{"formula": "CaScSb", "sg": "P4/nmm", "xc": "rev-vdW-DF2", "remark": "doubtful: it includes the strain energy of another functional's geometry", "ΔE_f [eV/atom]": -0.8}
{"formula": "ordered CdBeS1.5Se0.5", "sg": "Amm2", "xc": "CAM-B3LYP", "theoretical smallest direct gap [eV]": 5.262}
{"formula": "ordered In0.2Ga0.8As", "sg": "R3m", "xc": "PBEsol", "ΔE_f [eV/atom]": -0.3}
{"formula": "ordered Cs0.5K0.5MgSb0.25As0.75", "sg": "I4mm", "xc": "PET-OMat-S+D3(BJ) (machine-learned potential)", "ΔE_f [eV/atom]": -0.6}
{"formula": "ordered Si0.5Ge0.5", "sg": "R-3m", "case": "+3% biaxial strain in the (11-20) plane", "xc": "PET-OMat-S (machine-learned potential)", "strain-induced change in total energy [meV atom⁻¹]": 19.54, "average in-plane stress (tensile positive) [GPa]": 4.532}
{"formula": "Cd3S2Te", "sg": "I-4m2", "xc": "RS-DDH", "theoretical smallest direct gap [eV]": 1.316}
{"formula": "ZrIn2Si", "sg": "I4/mmm", "xc": "r²SCAN", "N(E) within ~0.2 eV of E_F [states/eV per atom]": 0.504, "average v_F [10⁵ m/s]": 5.696, "direction-averaged Drude plasma frequency [eV]": 5.469, "basal-plane Drude plasma energy ħω_p [eV]": 5.247, "c-axis Drude plasma frequency [eV]": 5.887, "bulk resistivity × MFP, directional mean [10⁻¹⁶ Ω m²]": 11.68}
{"formula": "TiPtCu2", "sg": "I4/mmm", "xc": "HISS+SOC", "theoretical bandgap energy [eV]": 0.0}
{"formula": "cadmium monosulfide (CdS)", "sg": "R3m", "xc": "PBEsol", "cell parameter a [Å]": 4.120, "lattice parameter c [Å]": 60.48, "calculated density [g/cc]": 4.856, "mean NN distance [Å]": 2.522, "experiment": "CdS (hexagonal, P63mc): density 4.82 g/cm³ (298 K)"}
{"formula": "Ti2RuMoN4", "sg": "P-6m2", "case": "on the lattice of Ti2NbMoN4", "xc": "r²SCAN", "theoretical bandgap energy [eV]": 0.0}
{"formula": "InAl3As2Sb2", "sg": "R3m", "case": "at 1.5 GPa", "xc": "DD-PBE0", "theoretical bandgap energy [eV]": 1.0}
{"formula": "Ba2Sr4ZrO8", "sg": "I4/mmm", "xc": "SOGGA", "hole effective mass (harmonic mean over directions) [m_e]": 0.841}
{"formula": "carborundum (SiC)", "sg": "Cmmm", "case": "at 3 GPa", "xc": "LDA", "remark": "doubtful: the k-mesh, or the interpolation on it, may be too coarse; without LO-TO splitting", "highest phonon wavenumber at q = 0 (without LO–TO splitting) [cm-1]": 1469, "experiment": "SiC (3-layer polytype, F-43m) at ambient pressure: highest zone-centre phonon 795 cm⁻¹ (Raman)"}
{"formula": "ordered PbGe0.5Si0.5", "sg": "P3m1", "case": "on the lattice of Sn2GeSi", "xc": "HSE06", "N(E) within ~0.2 eV of E_F [states/eV per atom]": 0.226}
{"formula": "Ti3In", "sg": "I4/mmm", "case": "-1% uniaxial strain along [001]", "xc": "r²SCAN", "lowest Γ-point phonon frequency excluding acoustic modes (imaginary reported as negative) [cm-1]": 136.8}
{"formula": "L12 TaRh3", "case": "+2.4% uniaxial strain along [001]", "xc": "HISS+SOC", "average volume per atom [A^3/atom]": 14, "experiment": "unstrained TaRh3 (Pm-3m): volume 14.38 Å³/atom (diffraction)"}